PET-OMAD-S (machine-learned potential) predicts that Ga3AsSb2 (space group I-4m2) has an elastic stiffness coefficient c44 of 39.43 GPa, a Hill-averaged Poisson ratio of 0.261, an empirical Vickers hardness estimate of 4.536 GPa, a longitudinal wave velocity of the polycrystalline aggregate of 4.106 km/s, a shear sound speed (polycrystalline) of 2.335 km/s and a Debye temperature (elastic) of 259.2 K. PET-OMAD-S (machine-learned potential) predicts that InGa3Al2N6 (space group P3m1) has an elastic stiffness coefficient c44 of 77.13 GPa, a Hill-averaged Poisson ratio of 0.276, an empirical Vickers hardness estimate of 13.86 GPa, a longitudinal wave velocity of the polycrystalline aggregate of 7.374 km/s, a shear sound speed (polycrystalline) of 4.103 km/s and a Debye temperature (elastic) of 598.8 K. PET-OMat-S (machine-learned potential) predicts that In2PSb (space group P3m1) has an elastic stiffness coefficient c44 of 16.45 GPa. PET-OMat-S (machine-learned potential) predicts that Pt2Ni3Ge2Si3 (space group P3m1) has an elastic stiffness coefficient c44 of 24.93 GPa, a Hill-averaged Poisson ratio of 0.445, a longitudinal wave velocity of the polycrystalline aggregate of 3.909 km/s, a shear sound speed (polycrystalline) of 1.236 km/s and a Debye temperature (elastic) of 168.0 K. When Au (Fm-3m) is measured, the Poisson's ratio is 0.42 (hard drawn). When Au (fcc, Fm-3m) is measured, the transverse speed of sound is 1190 m/s and the Debye temperature is 165 K. When Au (phase not stated) is measured, the longitudinal speed of sound is 3.24 km/s (hard drawn, isotropic). EAM (force field) gives 2H-Au an elastic stiffness coefficient c44 of 21.67 GPa, a Hill-averaged Poisson ratio of 0.419, a longitudinal wave velocity of the polycrystalline aggregate of 3.258 km/s, a shear sound speed (polycrystalline) of 1.217 km/s and a Debye temperature (elastic) of 159.8 K. MACE-MPA-0 (machine-learned potential) predicts that AlCu2GaO4 (space group P-3m1) has an elastic stiffness coefficient c44 of 35.17 GPa, a Hill-averaged Poisson ratio of 0.314, a longitudinal wave velocity of the polycrystalline aggregate of 6.562 km/s, a shear sound speed (polycrystalline) of 3.418 km/s and a Debye temperature (elastic) of 514.1 K. DFT-PBE gives NiSe (space group Fm-3m) (at a pressure of 3 GPa) an elastic stiffness coefficient c44 of 20.29 GPa, a Hill-averaged Poisson ratio of 0.361, a longitudinal wave velocity of the polycrystalline aggregate of 4.886 km/s, a shear sound speed (polycrystalline) of 2.281 km/s and a Debye temperature (elastic) of 309.3 K. MACE-MPA-0 (machine-learned potential) predicts that Ca3BiPAs2 (space group P-6m2) has an elastic stiffness coefficient c44 of 12.19 GPa, a Hill-averaged Poisson ratio of 0.363, a longitudinal wave velocity of the polycrystalline aggregate of 3.875 km/s, a shear sound speed (polycrystalline) of 1.797 km/s and a Debye temperature (elastic) of 182.7 K. PET-OMat-S (machine-learned potential) gives W2VN3 (space group P-6) an elastic stiffness coefficient c44 of 105.3 GPa. optB88-vdW predicts that α′-Ag3In has an elastic stiffness coefficient c44 of 34.82 GPa. PET-OMAD-S (machine-learned potential) gives InGa3Sb3As (space group P3m1) an elastic stiffness coefficient c44 of 19.29 GPa, a Hill-averaged Poisson ratio of 0.293, an empirical Vickers hardness estimate of 3.476 GPa, a longitudinal wave velocity of the polycrystalline aggregate of 3.756 km/s, a shear sound speed (polycrystalline) of 2.034 km/s and a Debye temperature (elastic) of 221.2 K. MACE-MPA-0 (machine-learned potential) gives BaNi2AsP (space group I4mm) an elastic stiffness coefficient c44 of 34.85 GPa, a Hill-averaged Poisson ratio of 0.307, a longitudinal wave velocity of the polycrystalline aggregate of 4.282 km/s, a shear sound speed (polycrystalline) of 2.259 km/s and a Debye temperature (elastic) of 280.3 K. When Mn (A12, I-43m) is measured, the Poisson's ratio is 0.236, the longitudinal speed of sound is 5560 m/s and the transverse speed of sound is 3280 m/s. When Mn (cubic) is measured, the Debye temperature is 410 K (293 K, calorimetric). r²SCAN+rVV10 gives Mn (space group Fm-3m) (remark: doubtful) an elastic stiffness coefficient c44 of 192.4 GPa, a Hill-averaged Poisson ratio of 0.308, a longitudinal wave velocity of the polycrystalline aggregate of 7.532 km/s, a shear sound speed (polycrystalline) of 3.970 km/s and a Debye temperature (elastic) of 606.3 K. PET-OMat-S (machine-learned potential) gives TiMoC (space group I-4m2) an elastic stiffness coefficient c44 of 51.17 GPa. PET-MAD-S 1.6 (machine-learned potential) predicts that SnSi4Ge5 (space group I-4m2) has an elastic stiffness coefficient c44 of 51.06 GPa, a Hill-averaged Poisson ratio of 0.259, an empirical Vickers hardness estimate of 6.250 GPa, a longitudinal wave velocity of the polycrystalline aggregate of 5.412 km/s, a shear sound speed (polycrystalline) of 3.088 km/s and a Debye temperature (elastic) of 360.7 K. PET-OMat-S (machine-learned potential) gives WCrO6 (space group P6/mmm) an elastic stiffness coefficient c44 of 40.66 GPa, a Hill-averaged Poisson ratio of 0.220, a longitudinal wave velocity of the polycrystalline aggregate of 6.884 km/s, a shear sound speed (polycrystalline) of 4.124 km/s and a Debye temperature (elastic) of 551.1 K. SevenNet-l3i5 (machine-learned potential) gives Mg2CdZnO4 (space group P4/mmm) an elastic stiffness coefficient c44 of 73.09 GPa, a Hill-averaged Poisson ratio of 0.312, a longitudinal wave velocity of the polycrystalline aggregate of 6.754 km/s, a shear sound speed (polycrystalline) of 3.533 km/s and a Debye temperature (elastic) of 528.3 K. PET-OMat-S (machine-learned potential) predicts that Sc2Ru3Co3C2 (space group P-4m2) has an elastic stiffness coefficient c44 of 92.75 GPa, a Hill-averaged Poisson ratio of 0.274, a longitudinal wave velocity of the polycrystalline aggregate of 6.715 km/s, a shear sound speed (polycrystalline) of 3.745 km/s and a Debye temperature (elastic) of 536.3 K. Experiment gives ZrC (Fm-3m) a C44 of 159.3 GPa (single crystal, 298 K, carbon-deficient, ZrC0.89 to ZrC0.94), a Poisson's ratio of 0.19 (298 K), a longitudinal speed of sound of 8.24 km/s (298 K) and a Debye temperature of 587 K (diffraction). DFT-PBEsol gives rock-salt ZrC (space group Fm-3m) an elastic stiffness coefficient c44 of 156.4 GPa, a Hill-averaged Poisson ratio of 0.208, a longitudinal wave velocity of the polycrystalline aggregate of 8.319 km/s, a shear sound speed (polycrystalline) of 5.051 km/s and a Debye temperature (elastic) of 711.3 K. In experiments on CuZn (Pm-3m), the C44 is 82.4 GPa (experiment) and the Poisson's ratio is 0.356 (298 K, adiabatic, Hill average of single-crystal elastic constants, ultrasonic). DFT-PBE predicts that β-brass (CuZn) has an elastic stiffness coefficient c44 of 83.61 GPa, an isotropically averaged Drude plasma energy of 9.588 eV, a directionally averaged resistivity–mean free path product of 7.254 10⁻¹⁶ Ω m² and a Hill-averaged Poisson ratio of 0.370. PET-MAD-S 1.6 (machine-learned potential) gives WSiC2 (space group P3m1) an elastic stiffness coefficient c44 of 45.04 GPa. PET-MAD-S 1.6 (machine-learned potential) gives Al2NP (space group P3m1) (on the lattice of Ga2NP) an elastic stiffness coefficient c44 of 61.17 GPa. PET-OMat-S (machine-learned potential) predicts that Ta2WC3 (space group P-3m1) has an elastic stiffness coefficient c44 of 219.4 GPa. MACE-MPA-0 (machine-learned potential) predicts that Cr2WHfN4 (space group P3m1) has an elastic stiffness coefficient c44 of 92.74 GPa, a Hill-averaged Poisson ratio of 0.318, a longitudinal wave velocity of the polycrystalline aggregate of 6.046 km/s, a shear sound speed (polycrystalline) of 3.126 km/s and a Debye temperature (elastic) of 487.6 K. MEAM (force field) predicts that Co3Cu4 (space group R-3m) has an elastic stiffness coefficient c44 of 51.47 GPa. In experiments on unstrained ScN (Fm-3m), the Debye temperature is 721 K. PET-MAD-S 1.6 (machine-learned potential) gives ScN (space group P63mc) (fixed InN cell) an elastic stiffness coefficient c44 of 54.87 GPa, a Hill-averaged Poisson ratio of 0.290, a longitudinal wave velocity of the polycrystalline aggregate of 7.187 km/s, a shear sound speed (polycrystalline) of 3.911 km/s and a Debye temperature (elastic) of 520.4 K. PET-OMat-S (machine-learned potential) predicts that Y4InN5 (space group R-3m) has an elastic stiffness coefficient c44 of 86.13 GPa, a Hill-averaged Poisson ratio of 0.241, a longitudinal wave velocity of the polycrystalline aggregate of 6.732 km/s, a shear sound speed (polycrystalline) of 3.934 km/s and a Debye temperature (elastic) of 534.3 K. SevenNet-0 (machine-learned potential) gives HfZrGeTiO8 (space group I-4) an elastic stiffness coefficient c44 of 49.71 GPa. vdW-DF-cx predicts that PbTiO2Se (space group P4/mmm) (remark: doubtful) has an elastic stiffness coefficient c44 of 26.48 GPa, a Hill-averaged Poisson ratio of 0.285, a longitudinal wave velocity of the polycrystalline aggregate of 5.105 km/s, a shear sound speed (polycrystalline) of 2.799 km/s and a Debye temperature (elastic) of 365.8 K. PET-OMat-S (machine-learned potential) predicts that CSi9 (space group I-4) has an elastic stiffness coefficient c44 of 83.37 GPa, a Hill-averaged Poisson ratio of 0.220, an empirical Vickers hardness estimate of 10.31 GPa, a longitudinal wave velocity of the polycrystalline aggregate of 8.800 km/s, a shear sound speed (polycrystalline) of 5.270 km/s and a Debye temperature (elastic) of 663.8 K. MACE-MPA-0 (machine-learned potential) gives MgZnO2 (space group P3m1) an elastic stiffness coefficient c44 of 40.91 GPa, a Hill-averaged Poisson ratio of 0.345, a longitudinal wave velocity of the polycrystalline aggregate of 6.678 km/s, a shear sound speed (polycrystalline) of 3.244 km/s and a Debye temperature (elastic) of 470.7 K. MACE-MPA-0 (machine-learned potential) predicts that Zr2AlBiTe2 (space group P-4m2) has an elastic stiffness coefficient c44 of 55.32 GPa, a Hill-averaged Poisson ratio of 0.239, a longitudinal wave velocity of the polycrystalline aggregate of 4.327 km/s, a shear sound speed (polycrystalline) of 2.533 km/s and a Debye temperature (elastic) of 290.3 K.